B2NAs [P-4m2], +2% biaxial strain in the (001) plane / PET-OMat-S (machine-learned potential) / cell volume per atom 10.1 Å³ per atom
ordered In0.5Ga0.5N [P3m1] / DFT (PBEsol) / cell volume per atom 13.4 Å³ per atom
CaZnC2O6 [R-3] / DFT (PBEsol) / cell volume per atom 10.7 Å³ per atom
body-centered cubic Nb, at 2 GPa / DFT (PBEsol) / cell volume per atom 17.3 Å³ per atom [measured: Nb (Im-3m) at ambient pressure: volume = 18.07 Å³/atom (diffraction)]
GeC [R-3m], +1% uniaxial strain along [1-100] / PET-MAD-S 1.6 (machine-learned potential) / cell volume per atom 12.3 Å³ per atom
L12 ScAl3, at 20 GPa / LAK / cell volume per atom 14.8 Å³ per atom
RbLaSe2 [R-3m] / DFT (PBEsol) / cell volume per atom 33.0 Å³ per atom [measured: volume = 33.60 Å³/atom (153 K, diffraction)]
TiZr2N3 [I4/mmm] / PET-OMAD-S (machine-learned potential) / cell volume per atom 11.1 Å³ per atom
2H-SiC [P6_3mc], +0.8% biaxial strain in the (0001) plane / PET-OMat-S (machine-learned potential) / cell volume per atom 10.7 Å³ per atom [measured: unstrained SiC (P63mc): volume = 10.34 Å³/atom (diffraction)]
beta-BaCu2S2 / PET-OMat-S (machine-learned potential) / cell volume per atom 19.4 Å³ per atom [measured: BaCu2S2 (Pnma): volume = 19.67 Å³/atom (diffraction)]
layered LiRhO2 / PET-MAD-S 1.6+D3(BJ) (machine-learned potential) / cell volume per atom 9.2 Å³ per atom
zinc-blende GaP [F-43m] / SCAN / cell volume per atom 20.5 Å³ per atom [measured: volume = 20.24 Å³/atom (diffraction)]
zinc-blende InP [F-43m] / PET-MAD-S 1.6 (machine-learned potential) / cell volume per atom 25.7 Å³ per atom [measured: volume = 25.03 Å³/atom (diffraction)]
BeZnS2 [P-4m2], -1.2% uniaxial strain along [001] / MACE-MPA-0 (machine-learned potential) / cell volume per atom 17.1 Å³ per atom
LiMg [Cmme], 2 + 2 superlattice / PET-OMAD-S (machine-learned potential) / cell volume per atom 20.2 Å³ per atom
VMoN2 [Imm2] / RPBE / cell volume per atom 9.6 Å³ per atom
α-Hf, at 4 GPa / DFT (r2SCAN) / cell volume per atom 21.6 Å³ per atom [measured: Hf (P63/mmc) at ambient pressure: volume = 22.38 Å³/atom (diffraction)]
Sr2SO [P4/mmm] / DFT (PBE) / cell volume per atom 23.4 Å³ per atom
zinc-blende ZnS [F-43m], +1.6% biaxial strain in the (001) plane / DFT (PBEsol) / cell volume per atom 19.4 Å³ per atom [measured: unstrained ZnS (F-43m): volume = 19.09 Å³/atom (diffraction)]
zinc-blende GaAs [F-43m] / DFT (r2SCAN) / cell volume per atom 22.7 Å³ per atom [measured: volume = 22.59 Å³/atom (diffraction)]
zinc-blende AlAs [F-43m], +0.5% uniaxial strain along [001] / DFT (r2SCAN) / cell volume per atom 22.9 Å³ per atom [measured: unstrained AlAs (F-43m): volume = 22.67 Å³/atom (diffraction)]
ordered MoGe0.5Si0.5 [Fm-3m] / SevenNet-0 (machine-learned potential) / cell volume per atom 14.8 Å³ per atom
zinc-blende AlP / DFT (PBEsol) / cell volume per atom 20.4 Å³ per atom
MgO [Fm-3m], +2% biaxial strain in the (110) plane / vdW-DF / cell volume per atom 10.3 Å³ per atom [measured: unstrained MgO (Fm-3m): volume = 9.33 Å³/atom (diffraction)]